Calculated properties

At the PET-MAD-S 1.6 (machine-learned potential) level, Mg2Y2AgAu3 in I4mm (remark: without LO-TO splitting) shows a maximum zone-center phonon frequency (no LO-TO splitting) of 231 1/cm.
At the DFT (PBEsol) level, Pt2Pd2CoNi3 in C2/m shows a net spin moment of 0.7 μB per atom.
At the hybrid DFT (HSE06) level, MgTaAu2 in Pmmm (remark: without LO-TO splitting) shows a maximum zone-center phonon frequency (no LO-TO splitting) of 230 1/cm.
According to r2SCAN+rVV10, calcium pyrotantalate in P-1 has a volume per atom of 15 Å^3/atom. In the lab, Ca2Ta2O7 (Fd-3m) shows a volume of 12.67 Å³/atom (diffraction).
According to vdW-DF2, Ca2Pt3Si in R-3m has a DOS near E_F (about ±0.2 eV) of 0.451 states/eV per atom.
At the Stillinger-Weber (force field) level, HgZn2Te3 in P3m1 shows a lowest zone-centre optic mode frequency (negative when imaginary) of 37.43 1/cm.
At the PET-MAD-S 1.6+D3(BJ) (machine-learned potential) level, BaYO2Cl in P4mm (remark: without LO-TO splitting) shows a maximum zone-center phonon frequency (no LO-TO splitting) of 439 1/cm.
At the DFT (r2SCAN) level, Sc4SiGeS2 in I-4m2 shows a mass per unit volume of 3.707 g cm⁻³, a mean nearest-neighbor separation of 2.672 Å, a unit cell dimension a of 5.367 Å, a lattice constant c of 10.72 Å and an average distance from the Sc site to its 6 nearest neighbors of 2.682 Å.
At the MVS level, NaCaAt3 in P6_3/mmc (at 3 GPa) shows a calculated bandgap of 2.8 eV.
At the DFT (LDA) level, Ba2PbSrO4 in P4/mmm shows a calculated bandgap of 1.6 eV.
According to hybrid DFT (HSE06), Cs2Li4Br5Cl in I-42m (+1.2% shear strain between [100] and [001]) has a calculated minimum direct band gap of 5.885 eV.
According to DFT (LDA), NaGeP in P3m1 has a stiffness matrix element C13 of 18.04 GPa, a stiffness matrix element C33 of 63.95 GPa, a stiffness matrix element C44 of 17.01 GPa, a Voigt-Reuss-Hill Poisson ratio ν_VRH of 0.238, a longitudinal sound speed in the polycrystalline material of 4.945 km s⁻¹ and an aggregate shear-wave velocity V_S of 2.900 km s⁻¹.